DFT results

DFT (PBEsol) gives MnPt<sub>2</sub>Al (space group No. 123) (remark: not the ground state) a volume of 14.3 Å3/atom.
DFT (PBEsol) predicts that MgY<sub>4</sub>Te<sub>5</sub> (space group No. 87) has a volume of 27.7 Å3/atom.
r2SCAN+SOC gives RuPdAs (space group No. 216) a volume of 15.8 Å3/atom.
DFT (PBEsol) predicts that In<sub>3</sub>Al<sub>2</sub>N<sub>4</sub>As (space group No. 160) has a volume of 15.6 Å3/atom.
rev-vdW-DF2 predicts that ZrSnSe<sub>4</sub> (space group No. 12) has a volume of 26.0 Å3/atom.
DFT (PBEsol) gives LaPrMo<sub>4</sub>Si<sub>4</sub>C<sub>2</sub> (space group No. 139) a volume of 15.9 Å3/atom.
DFT (PBEsol) predicts that La3Pd3Ge (space group Imm2) has a volume of 23.8 Å3/atom.
PET-OMat-S+D3(BJ) (machine-learned potential) predicts that Ga<sub>2</sub>SiTe (space group No. 122) has a volume of 25.7 Å3/atom.
HSE06 hybrid DFT gives LuBiO<sub>3</sub> (space group No. 161) a volume of 15.7 Å3/atom.
r2SCAN meta-GGA predicts that monoclinic NiPdIr4Si4 (space group #12) has a volume of 13.9 Å3/atom.
r2SCAN+D3(BJ) gives Y<sub>4</sub>InSe<sub>2</sub>S (space group No. 139) a volume of 24.4 Å3/atom.
PET-MAD-S 1.6 (machine-learned potential) predicts that V<sub>2</sub>Ru<sub>2</sub>Ga (space group No. 63) has a volume of 13.4 Å3/atom.
SevenNet-l3i5+D3(BJ) (machine-learned potential) gives Ga<sub>2</sub>Al<sub>2</sub>NP<sub>3</sub> (space group No. 156) a volume of 17.5 Å3/atom.
MACE-MPA-0 (machine-learned potential) gives Ag<sub>2</sub>AlBO<sub>4</sub> (space group No. 82) a volume of 11.3 Å3/atom.
DFT (PBEsol) predicts that Mo<sub>4</sub>CoGaSe<sub>7</sub>S (space group No. 160) has a volume of 19.4 Å3/atom.
SevenNet-0 (machine-learned potential) predicts that Mg<sub>2</sub>Pt<sub>3</sub>Si (space group No. 166) has a volume of 16.3 Å3/atom.
r2SCAN meta-GGA predicts that BaNiCu<sub>2</sub> (space group No. 160) has a volume of 20.5 Å3/atom.
DFT (PBEsol) gives Ba<sub>2</sub>Sr<sub>2</sub>S<sub>3</sub>O (space group No. 139) a volume of 27.0 Å3/atom.
DFT (PBEsol) predicts that K2CuNbS4 (space group Fddd) has a volume of 25.5 Å3/atom. When K2CuNbS4 (Fddd) is measured, the volume is 26.50 Å³/atom (diffraction).
DFT (PBEsol) gives CaRuP (space group No. 129) a volume of 18.3 Å3/atom.
MACE-MPA-0 (machine-learned potential) predicts that Cd<sub>2</sub>ZnS<sub>2</sub>Te (space group No. 44) has a volume of 27.3 Å3/atom.
DFT (PBEsol) predicts that SrB<sub>2</sub>C<sub>2</sub> (space group No. 140) has a volume of 11.6 Å3/atom.
r2SCAN meta-GGA predicts that BaMgSeSO<sub>8</sub> (space group No. 146) has a volume of 13.2 Å3/atom.
r2SCAN meta-GGA gives NbSn<sub>2</sub> (space group No. 140) a volume of 22.5 Å3/atom. Experimentally, NbSn2 (Fddd) has a volume of 22.19 Å³/atom (diffraction).